Task: estimate the SCAN result for ordered Hf<sub>0.25</sub>Zr<sub>0.75</sub>C (No. 12).
Answer: density of states within about 0.2 eV of the Fermi level 0.130 states/eV per atom

Task: estimate the DFT (PBEsol) result for Hf<sub>5</sub>TiN<sub>6</sub> (No. 123) (uniaxially strained by -2% along [100]).
Answer: density of states within about 0.4 eV of the Fermi level 0.327 states/eV per atom, energy relative to the unstrained cell 5.466 meV/atom and uniaxial stress, positive in tension -8.204 GPa

Task: estimate the rSCAN result for InBN<sub>2</sub> (No. 160).
Answer: volume 10 Å³ per atom

Q: What does HSE06@PBE give for β-Li<sub>3</sub>PO<sub>4</sub> (No. 31) (under biaxial strain of +0.75% in the (100) plane)?
A: The calculated smallest direct gap is 7.710 eV.
In the lab, unstrained Li3PO4 (Pnma) shows an optical gap of 8.37 eV (single crystal, 78 K, optical absorption edge at K = 100 cm-1).

Q: What does r2SCAN meta-GGA give for rock-salt CaS (Fm-3m) (-0.75% biaxial strain in the (001) plane)?
A: The calculated smallest direct gap is 3.600 eV.
When unstrained CaS (Fm-3m) is measured, the smallest direct gap is 5.3 eV.

Q: What does HSE06@PBE give for ordered LiTa<sub>0.5</sub>Nb<sub>0.5</sub>S<sub>3</sub> (No. 146) (under biaxial strain of +1% in the (0001) plane)?
A: The calculated smallest direct gap is 1.867 eV.

Q: What does DFT (PBE) give for Pb<sub>2</sub>AlNbO<sub>6</sub> (No. 123) (remark: doubtful)?
A: The mean electronic relative permittivity is 7.029.

Q: What does PBE0 give for Cu2InGaO4 (C2/m) (at 2.5 GPa)?
A: The calculated smallest direct gap is 2.989 eV.

Task: estimate the Tersoff (force field) result for 24R-SiC (No. 160) (+1.5% uniaxial deformation along [0001], cell otherwise fixed).
Answer: energy relative to the unstrained cell 3.607 meV/atom and uniaxial stress, positive in tension 7.761 GPa

Q: What does DFT (PBE) give for TaNbN2 (P-6m2)?
A: The elastic constant C33 is 797.8 GPa and the elastic constant C44 is 226.9 GPa.

Task: estimate the DFT (PBE) result for Fe<sub>9</sub>Pt<sub>2</sub>Ge (No. 65).
Answer: magnetic moment 1.9 μB per atom

Task: estimate the PBE+D3(BJ) result for rock salt GeC (No. 225).
Answer: volume 10 Å³ per atom

Task: estimate the DFT (PBE) result for LuGaO<sub>3</sub> (No. 140) (at the lattice parameters of LuAlO<sub>3</sub>).
Answer: calculated band gap 3.8 eV

Task: estimate the RPBE result for antifluorite Li<sub>2</sub>Te (at a pressure of 0.5 GPa).
Answer: electron effective mass 0.37 electron masses

Task: estimate the DFT (PBEsol) result for ordered Cd<sub>0.6</sub>Hg<sub>0.2</sub>Zn<sub>0.2</sub>S (No. 8).
Answer: transverse speed of sound in a polycrystal 1.912 km/s and elastic Debye temperature 223.3 K

Q: What does revTPSS give for TiSiO<sub>4</sub> (No. 65)?
A: The electron effective mass is 0.82 electron masses.